Ag<sub>2</sub>Th in P6/mmm, #191; r2SCAN+rVV10; density 11.02 g/cm³; energy above competing phases -35 meV/atom; cohesive energy 4.38 eV/atom; states at Fermi level 0.45 per eV per atom
Zn<sub>4</sub>MgO<sub>5</sub>(510) surface in Cmc2<sub>1</sub>, #36; r2SCAN; surface energy 1.19 J/m²
GaAgSeS in Cc, #9; the study of doping limits (r2SCAN, against HSE06's band edges); n-type doping limit below the conduction-band bottom 0.43 eV; p-type doping limit above the valence-band top -0.12 eV; lower doping limit -0.12 eV
InNi<sub>2</sub>La<sub>2</sub> in Pbam, #55; r2SCAN+rVV10; bulk modulus 69 GPa
Y<sub>4</sub>SiN<sub>3</sub>(10-12) surface in P6<sub>3</sub>/mmc, #194; r2SCAN; work function 2.92 eV
Ti8AlC4 in P63/mmc; r2SCAN; energy of formation -0.75 eV per atom
Ag<sub>2</sub>Lu in I4/mmm, #139; r2SCAN+rVV10; energy of formation -0.32 eV per atom
inverse spinel NiFe2O4 in Imma; r2SCANh; largest atomic moment 3.94 μB; magnetisation 0.33 T; lead of parallel spins over the best other order -225 meV per magnetic atom [experiment: NiFe2O4 (inverse spinel, Fd-3m): ordered moment 4.86 μB (for Fe, tetrahedral A site, neutron diffraction); NiFe2O4 (spinel, Fd-3m): saturation magnetisation 0.34 T (298 K)]
CaGeN<sub>2</sub> in I-42d, #122; HSE06; theoretical least direct gap 4.00 eV
WO<sub>3</sub> in Pbcm, #57; HSE06; net moment 0.00 μB per atom
Ta<sub>2</sub>SrKO<sub>6</sub> in P4/mmm, #123; PBEsol; volume 12.8 Å³ per atom
GeSb4Se7 in P-3m1, (10-13) surface; r2SCAN+rVV10; surface energy 0.35 J/m²
Co3Sn2S2 in R-3m; r2SCAN; bulk modulus 113 GPa
Ta2W2O11 in R-3m, Mo on Ta's site; r2SCAN+rVV10, against HSE06's band edges; defect's deepest level, from the nearer band edge 1.14 eV; dopant donor level below the conduction-band bottom 1.14 eV; defect's acceptor level, above the valence-band top 3.38 eV
SnZrF<sub>6</sub>(010) surface in P2/c, #13; r2SCAN+rVV10; semilocal electron affinity 2.06 eV; semilocal ionisation energy 6.33 eV
MnGe7As8Te20 in P1; r2SCAN+rVV10; volume 27.4 Å³ per atom
NaTlBaO3 in Cc; r2SCAN; theoretical band gap 1.59 eV
Ni<sub>3</sub>Zr<sub>3</sub>Sb<sub>4</sub>(110) surface in I-43d, #220; r2SCAN (remark: on (110), nearest to Ni and Zr); energy of CH4's fragments side by side in r2SCAN -0.15 eV
Sb<sub>2</sub>Si<sub>3</sub>O<sub>9</sub> in P6<sub>3</sub>/m, #176; r2SCAN+rVV10; shear modulus 43 GPa; Young's modulus 101 GPa
Ga<sub>3</sub>Sc<sub>5</sub> in Pbam, #55, no spin; r2SCAN+rVV10; energy of formation -0.56 eV per atom [experiment: Ga3Sc5 (P63/mcm): formation enthalpy -475 kJ/mol (give or take 0.021, by high-temperature direct synthesis calorimetry)]
CaF in P4/nmm, #129; r2SCAN+rVV10; volume 21.4 Å³ per atom
Y<sub>3</sub>C<sub>2</sub> in Fddd, #70; PBEsol; bulk modulus 82 GPa
HfNi<sub>2</sub>Si in Pnma, #62; PBEsol; shear modulus 82 GPa; Young's modulus 216 GPa
CdBaAs<sub>2</sub>O<sub>7</sub> in P-1, #2; r2SCAN+rVV10; energy of formation -1.92 eV per atom